Simulation summary

PET-OMat-S (machine-learned potential) gives HfNb2Au (No. 123) (remark: without LO-TO splitting) a highest-frequency Γ mode without LO–TO splitting of 164 cm-1.
Hartree-Fock predicts that AuInTe2 (I-42d) has a volume of 36.5 A^3/atom.
PBEsol gives Mg2Pd2Al (No. 71) a bulk modulus of 93 GPa.
AM05 gives Ti2Ir (I4/mcm) a volume of 16.4 A^3/atom.
vdW-DF3-opt2 predicts that YPt5Al2 (No. 139) has a formation energy from the elements of -1.08 eV per atom.
r²SCAN+D3(BJ) gives AlFBrI (No. 160) a formation energy from the elements of -1.41 eV per atom.
rVV10 predicts that YIn2SbTe6 (No. 6) (on the lattice of BiIn2SbTe6) (remark: doubtful: the gap is so narrow that the bands may be crossed or inverted) has a calculated E_g (direct) of 0.411 eV.
MS-PBEl gives B3AlN2As2 (Cm) a volume of 11.1 A^3/atom.
r2SCAN predicts that HfTa3Cr8 (No. 115) has a formation energy from the elements of 0.06 eV per atom.
HSE06 gives MgHgZn3Se5 (No. 160) (on the lattice of MgHgZn3S5) a mean nearest-neighbour (NN) spacing of 2.385 Å and an average Se-site bond length (4 nearest neighbors) of 2.417 Å.
r2SCAN gives MgAg2Cu (No. 139) (remark: without LO-TO splitting) a highest-frequency Γ mode without LO–TO splitting of 262 cm-1.
When unstrained SiS2 (bulk chain structure of edge-sharing tetrahedra, Ibam) is measured, the highest zone-centre phonon is 630 cm⁻¹ (Raman). BEEF-vdW predicts that CdI2-type silicon disulfide (-1.5% biaxial strain in the (0001) plane) (remark: without LO-TO splitting) has a highest-frequency Γ mode without LO–TO splitting of 581 cm-1.
LDA gives In5P3As2 (No. 160) a formation energy from the elements of -0.21 eV per atom.
PBEsol predicts that Mn4Pd4Ge (No. 139) (remark: not the ground state) has an electronic density of states near the Fermi level (within about 0.2 eV) of 0.778 states/eV per atom, a spin polarisation of the electronic states near the Fermi level of -47.92 %, an isotropic shear modulus μ (Hill approximation) of 48.47 GPa, an isotropic Young's modulus in the Voigt–Reuss–Hill (VRH) scheme of 130.8 GPa, an elastic constant C11 of 222.8 GPa and an elastic constant C12 of 75.27 GPa.
HSE06 gives Ti2Ru4AgAl3 (No. 99) (remark: doubtful: it includes the strain energy of another functional's geometry) a formation energy from the elements of -0.81 eV per atom.
HSE06 predicts that TiPtAu2 (No. 123) has a minimum optical phonon frequency ω_min at the Γ point (imaginary modes negative) of 83.98 cm-1.
PBEsol gives TaVGa2 (No. 38) (+1.6% biaxial strain in the (001) plane, other dimensions held) a minimum optical phonon frequency ω_min at the Γ point (imaginary modes negative) of 67.27 cm-1.
HSE06 predicts that CsCuCdTe2 (No. 67) has a calculated E_g (direct) of 2.940 eV.
HSE06+D3 gives Ti3SO5 (No. 157) (remark: without LO-TO splitting) a highest-frequency Γ mode without LO–TO splitting of 652 cm-1.
r2SCAN gives L10 AuCu (-2% uniaxial strain along [100]) (remark: without LO-TO splitting) a highest-frequency Γ mode without LO–TO splitting of 194 cm-1.
r2SCAN gives PbSi3C3Sn (No. 6) (on the lattice of GeSi3C3Sn) a minimum optical phonon frequency ω_min at the Γ point (imaginary modes negative) of -60.03 cm-1.
HSE06+D3 gives PdS2Cl6 (No. 2) (at 3 GPa) a minimum optical phonon frequency ω_min at the Γ point (imaginary modes negative) of 61.32 cm-1.
r2SCAN predicts that CsNaOsO4 (I-4) (remark: without LO-TO splitting) has a highest-frequency Γ mode without LO–TO splitting of 899 cm-1.
PBEsol predicts that MgZnSi2Sb3P (P1) (+1.6% uniaxial strain along [001], other dimensions held) (remark: without LO-TO splitting) has a highest-frequency Γ mode without LO–TO splitting of 415 cm-1.
r²SCAN+D3(BJ)-ATM gives Y3CuO6 (No. 2) (remark: doubtful) a hole effective mass m_h* harmonically averaged over directions of 1.412 m_e.
PBEsol gives YBS3 (No. 12) (+1.5% biaxial strain in the (001) plane) a total energy per atom referenced to zero strain of 3.254 meV/atom and a ⟨σ_∥⟩ (tension positive) of 1.983 GPa.
PBEsol predicts that HfTiCoNi (No. 38) (on the lattice of HfZrCoNi) has a calculated E_gap of 0.00 eV.
PBEsol gives Li2HfF6 (P-31m) a minimum optical phonon frequency ω_min at the Γ point (imaginary modes negative) of 157.3 cm-1, a lattice thermal conductivity (κ_xx + κ_yy + κ_zz)/3 at 300 K of 3.009 W/(m·K), an in-plane (⊥ c) lattice thermal conductivity at 300 K of 2.724 W/(m·K) and a κ_l,avg (300 K, no isotope scattering) of 3.013 W/(m·K).
BEEF-vdW predicts that SrMgPtGe2 (I-4m2) has a minimum optical phonon frequency ω_min at the Γ point (imaginary modes negative) of 66.99 cm-1.
r²SCAN+rVV10 gives MoTa2NbC4 (P4/mmm) an electronic density of states near the Fermi level (within about 0.2 eV) of 0.369 states/eV per atom.
PET-OMat-S (machine-learned potential) predicts that KAcSeTe (R3m) has a minimum optical phonon frequency ω_min at the Γ point (imaginary modes negative) of 73.84 cm-1.
r2SCAN predicts that Mg5Sc3 (I4/mmm) has a calculated E_gap of 0.00 eV.